Calculated properties

At the BEEF-vdW level, Ca2Bi3 (C2/m) shows a density of states within about 0.4 eV of the Fermi level of 0.456 states/eV per atom.
At the LDA level, Al2NP (Pmn21, no. 31) (6 GPa) shows a volume of 13.6 Å³ per atom.
At the r2SCAN level, LaCu2Si (R-3m, no. 166) (using the LaNi2Si cell parameters) shows a density of states within about 0.2 eV of the Fermi level of 0.558 states/eV per atom and a mean Fermi velocity of 4.920 10⁵ m/s.
According to WC, Cd3ZnSe4 (Amm2) has a volume of 26.4 Å³ per atom.
At the PBEsol level, Pt2Si (I4/mmm, no. 139) shows a resistivity from phonons at 300 K (in the basal plane) of 4.743 μΩ cm, a resistivity from phonons at 300 K (along c) of 3.371 μΩ cm, an electron-phonon coupling constant λ of 0.261 and an electrons' mean free path at 300 K of 35.80 nm. As measured, Pt2Si (I4/mmm) has a resistivity of 35.2 μΩ cm (film, 295 K, four-point probe).
According to HSE06+D3(BJ), ordered In0.5Ga0.5Se0.75Te0.25 (Cm, no. 8) ((100) biaxial strain, ε = +1%) has a volume of 27.5 Å³ per atom.
According to GFN1-xTB (tight binding), ordered PbS0.25Se0.5Te0.25 (P4/mmm, no. 123) (remark: without LO-TO splitting) has a highest zone-center phonon frequency of 243 cm⁻¹.
At the PET-MAD-S 1.6 (machine-learned potential) level, Au6CdAg (Cmmm, no. 65) shows a lowest optical phonon at the zone centre (negative if imaginary) of 54.71 cm⁻¹.
At the PBEsol level, RhPtSi (F-43m, no. 216) shows a density of states within about 0.2 eV of the Fermi level of 0.323 states/eV per atom, a mean Fermi velocity of 9.041 10⁵ m/s, a shear modulus (Hill average) of 85.56 GPa, a Young's modulus (Hill average) of 229.0 GPa, an elastic constant C11 of 436.6 GPa and an elastic constant C12 of 135.7 GPa.
At the HSE06 level, LiIn2SbTe2 (I-4m2, no. 119) ((110) biaxial strain, ε = -0.75%) shows a volume of 33.5 Å³ per atom.
At the MACE-MPA-0 (machine-learned potential) level, Ti6PdSn2 (P-62m) shows a volume of 18.0 Å³ per atom.
At the r2SCAN level, NiAs-type TiS shows a lattice constant a of 3.267 Å, a lattice constant c of 6.416 Å, a density of 4.476 g/cm³, a mean distance to the nearest neighbour of 2.476 Å, a shortest distance from S to its first shell of neighbours of 2.476 Å and a longest distance from S to its first shell of neighbours of 2.476 Å. Experimentally, TiS (P63/mmc) has a = 3.3, c = 6.44 Å (NiAs type, low-temperature form) and a density of 4.46 g/cm³ (hexagonal, theoretical density).
At the PET-MAD-S 1.6 (machine-learned potential) level, FeB-type HfSi (sheared by +2.25% between the [010] and [100] axes) shows an energy relative to the unstrained cell of 3.492 meV/atom and a shear stress of 2.985 GPa.
At the MACE-MPA-0 (machine-learned potential) level, ordered Hf1.5Zr0.5Mo3Cr (R3m, no. 160) (remark: without LO-TO splitting) shows a highest zone-center phonon frequency of 235 cm⁻¹.
At the PBE0 level, Sc2Ga2InN5 (Immm) shows a computed band gap of 3.13 eV.
According to MS-PBEl, VB4 (Immm, no. 71) has a density of states within about 0.2 eV of the Fermi level of 0.322 states/eV per atom.
At the PET-OMat-S+D3(BJ) (machine-learned potential) level, ordered MgCl1.5Br0.5 (Pmm2, no. 25) (remark: without LO-TO splitting) shows a highest zone-center phonon frequency of 395 cm⁻¹.
According to PBEsol, Ag6SbAsO8 (P23, no. 195) (remark: doubtful: the cell and its end members may not have kept one structure) has an energy of mixing from Ag3AsO4 and Ag3SbO4 in the P-43n structure of 4.905 meV/atom.
According to MGGAC, ordered In0.25Al0.75N (Pm, no. 6) has a computed band gap of 2.90 eV.
At the HSE06+D3(BJ) level, HgHBr (P1) shows a formation energy of -0.37 eV per atom.
At the r2SCAN level, ordered PbSi1.5Ge1.5 (Cm, no. 8) shows a density of 5.803 g/cm³, a mean distance to the nearest neighbour of 2.475 Å, a lattice constant a of 13.83 Å, a lattice constant b of 4.159 Å, a lattice constant c of 7.227 Å and a β of the conventional cell of 99.39 °.
According to PBEsol, SrNiGe (P4/nmm) has an elastic constant C33 of 26.10 GPa, an elastic constant C44 of 24.30 GPa, a Drude plasma energy (mean over directions) of 3.938 eV, a Drude plasma energy (in the basal plane) of 4.457 eV, a resistivity times mean free path, ρλ (mean over directions) of 13.04 10⁻¹⁶ Ω m² and a resistivity times mean free path, ρλ (in the basal plane) of 10.05 10⁻¹⁶ Ω m².
According to PBEsol, Ti6Mn3TlIn2 (Cmmm, no. 65) (remark: doubtful: it relaxed to a cell whose proportions differ from the given one's by over 8%) has a computed band gap of 0.00 eV.
According to TM, NbGa (Cmcm) (-1.5% biaxial strain in the (010) plane) (remark: doubtful: the average over energy may be far from the value at the Fermi level itself, and can even change the other way) has a density of states within about 0.2 eV of the Fermi level of 0.263 states/eV per atom.